DFT (r2SCAN) run on Ga2NSb in Pmc21, pressure: 2 GPa finished: atomic volume = 18 A^3/atom
optB86b-vdW run on Ba2InO3F in P4/nmm (remark: doubtful: it includes the strain energy of another functional's geometry) finished: E_f = -2.8 eV/atom
r2SCAN+D3(BJ) run on 1T-PdSe2, pressure: 2 GPa (remark: without LO-TO splitting) finished: ω_max(Γ) = 234 cm-1; vs experiment: PdSe2 (orthorhombic puckered pentagonal layered, Pbca) at ambient pressure: highest zone-centre phonon 271.5 cm⁻¹ (300 K, Raman)
vdW-DF-C09 run on Ti-Au compound TiAu2 in P4/nmm finished: density of states N(E) averaged over approximately EF ± 0.2 eV = 0.428 states/eV per atom
OFR2 run on Si5C3Ge2 in Imm2 (remark: doubtful: it relaxed to a cell whose proportions differ from the given one's by over 8%) finished: density of states N(E) averaged over approximately EF ± 0.4 eV = 0.105 states/eV per atom
DFT (PBEsol) run on ZrV2B2 (zirconium vanadium boride) in I4/mmm finished: unit-cell edge length a = 3.387 Å, c = 9.917 Å, mass density = 6.267 g cm⁻³, mean nearest-neighbour distance = 2.149 Å
rev-vdW-DF2 run on Ge3S4Se2 in P3m1 (remark: doubtful: it includes the strain energy of another functional's geometry) finished: E_f = -0.2 eV/atom
hybrid DFT (HSE06) run on ZnCdSe2 in P-4m2 finished: E_f = -0.8 eV/atom
rev-vdW-DF2 run on TlBiS2 in R-3m, at 1 GPa finished: atomic volume = 27 A^3/atom; vs experiment: TlBiS2 (R-3m) at ambient pressure: volume 26.59 Å³/atom (295 K, diffraction)
DFT (r2SCAN) run on Cu2InScO4 in C2/m finished: mass density = 5.464 g cm⁻³, mean nearest-neighbour distance = 1.911 Å, unit-cell edge length a = 11.66 Å, cell parameter along the b axis = 3.267 Å, c = 5.678 Å, angle between the a and c axes of the conventional cell = 99.51 deg
GW (G0W0@PBE) run on RbCs3KF5 (rubidium cesium potassium fluoride) in Cm finished: calculated band gap Eg = 8.4 eV
r2SCAN+rVV10 run on NbMo2 in Fd-3m finished: calculated band gap Eg = 0.0 eV